SrCuP(11-20) slab in P-6m2, 10.1-Å-thick slab / hybrid DFT (HSE06) / EA 2.63 eV
HfSTe in P3m1, sheet, 3 layers / HSE12s / computed lowest direct bandgap 1.181 eV
Y2PtAl in P4/mmm / DFT (LDA) (remark: doubtful: it includes the strain energy of another functional's geometry) / E_f -0.80 eV atom⁻¹
Ag3CuAl3(110) slab in I4mm, 4.2-Å-thick slab / HISS / computed energy gap 0.00 eV
PdTl2F6 in P-3m1 / HISS / computed lowest direct bandgap 4.256 eV / hole effective mass (harmonic mean over directions) 1.989 m0
Pt4Pd5Ge4(101) slab in I4/m, 11.1-Å-thick slab / DFT-PBEsol / density of states N(E) averaged over approximately EF ± 0.2 eV 0.421 states/eV per atom
Hf2GaN(11-20) slab in R-3m, 6.4-Å-thick slab / PET-MAD-S 1.6 (machine-learned potential) / surface energy per unit area 2.16 J m-2
MgFeAlO4 in Imma / PBEsol+U / computed widest band gap in the vicinity of the Fermi level 2.655 eV / computed ε(lowest unoccupied) − ε(highest occupied) 2.655 eV
Ca2PdAl3 in R-3m, Ga replacing Al, 1/12 substitution / PET-OMat-S (machine-learned potential) / energy of substitution -0.16 eV
ordered Sn0.5Ge0.5Sb2Te4 in C2/m, two-dimensional crystal, 2 layers thick / rev-vdW-DF2 / EA 4.45 eV
CoTe in P4/nmm, two-dimensional crystal, 3 layers thick / DFT (r2SCAN) / density of states N(E) averaged over approximately EF ± 0.2 eV 0.912 states/eV per atom
ordered Ga0.875Al0.125As0.125Sb0.875 in R3m, neutral Sb antisite on the Ga site (site 6 of 7), 48 atoms per supercell, pure elements as reference / DFT-PBEsol / defect formation enthalpy ΔHf 1.87 eV
BaSrPdAl in R3m, Ni replacing Al, 1/7 substitution / r2SCAN+rVV10 / density of states N(E) averaged over approximately EF ± 0.4 eV 0.844 states/eV per atom
Pd8AuIn2(001) slab in C2/m, 12.1-Å-thick slab / SG4 / density of states N(E) averaged over approximately EF ± 0.2 eV 0.679 states/eV per atom
SrInSn4(010) slab in Immm, 14.0-Å-thick slab / hybrid DFT (HSE06) (remark: doubtful: it includes the strain energy of another functional's geometry) / surface energy per unit area 0.62 J m-2
Sr8AuAs5 in I-4, neutral vacancy on the As sublattice (site 2 of 2), supercell of 28 atoms / DSH / computed widest band gap in the vicinity of the Fermi level 0.740 eV / computed ε(lowest unoccupied) − ε(highest occupied) 0.321 eV / cell spin magnetic moment 1 μB / largest single-site spin moment (m_max) 0.094 μB
MgLa2N2 in I4/mmm, Mn replacing Mg, 1/5 substitution / PBEsol+DMFT / maximum PM-phase persistent d-shell moment 4.159 μB / instantaneous d-shell moment (maximum over sites) 4.261 μB
Ba3Lu2O6 in I4/mmm, (101) surface, 4.2 Å film / HISS+SOC / ionization energy 5.31 eV
MgIn2GeO6 in R3, P replacing O (site 2 of 2), 1/24 substitution / DFT-PBEsol / cell spin magnetic moment 1 μB / largest single-site spin moment (m_max) 0.342 μB
VWIr2 in P4/mmm, neutral vacancy on the Ir sublattice, 32 atoms per supercell, pure elements as reference / rMS-RPBEl (remark: doubtful: it includes the strain energy of another functional's geometry) / defect formation enthalpy ΔHf 3.88 eV
Sc2IrAg in Fm-3m / DFT (r2SCAN) / density of states N(E) averaged over approximately EF ± 0.4 eV 0.573 states/eV per atom
La3SnO3 in C2/m, Ga replacing Sn, 1/4 substitution / GAM (remark: doubtful: the average over energy may be far from the value at the Fermi level itself, and can even change the other way) / density of states N(E) averaged over approximately EF ± 0.4 eV 0.295 states/eV per atom
Cs4KH5, (11-20) film, about 9 Å thick (on the ordered crystal's own axes), with Rb for the outermost Cs / DFT-PBEsol / EA 0.96 eV
Zr3PdPtNiAl3 in P-6 / MACE-MPA-0 (machine-learned potential) / E_f -0.83 eV atom⁻¹
YVN2(11-20) slab in P63/mmc, 4.6-Å-thick slab / DFT-PBEsol / computed energy gap 0.00 eV
SrYAuSe3 in Cmcm, Bi replacing Se (6-fold site), 1/18 substitution / AM05 / computed widest band gap in the vicinity of the Fermi level 0.661 eV / computed ε(lowest unoccupied) − ε(highest occupied) 0.000 eV
Rb2CdSe2O6 in R-3m, As replacing O, 1/24 substitution / DD-r2SCANH (remark: doubtful) / computed widest band gap in the vicinity of the Fermi level 3.370 eV [measured: undoped Rb2CdSe2O6 (R-3m): band gap 4.75 eV (powder, UV-vis diffuse reflectance)]
Cu2SiS2Se(010) slab in Imm2, 22.0-Å-thick slab / mBEEF / ionization energy 4.84 eV
ZrInAl2 in I-4m2 / DFT (r2SCAN) / density of states N(E) averaged over approximately EF ± 0.2 eV 0.304 states/eV per atom / mean Fermi speed 6.839 10⁵ m/s
ZrNbNO3 in P21 / hybrid DFT (HSE06) / computed widest band gap in the vicinity of the Fermi level 3.768 eV / computed ε(lowest unoccupied) − ε(highest occupied) 3.768 eV
LaIn2S4 in Cmmm / AM05 / density of states N(E) averaged over approximately EF ± 0.4 eV 0.162 states/eV per atom
KOsF6 in R-3m / mBEEF / cell volume per atom 15.2 A^3/atom [measured: KOsF6 (R-3): volume 15.14 Å³/atom (diffraction)]